{"formula": "CZTSe", "sg": "I-42m, No. 121", "case": "+1% equibiaxial strain in (110)", "xc": "HSE06 hybrid DFT", "theoretical band gap [eV]": 0.56, "measured": "unstrained Cu2ZnSnSe4 (tetragonal (kesterite or stannite), I-4): band gap = 0.95 eV (300 K, spectroscopic ellipsometry)"}
{"formula": "magnesium lead tin sulfide MgPbSnS3", "sg": "P3m1, No. 156", "xc": "r2SCAN meta-GGA", "theoretical band gap [eV]": 0.35}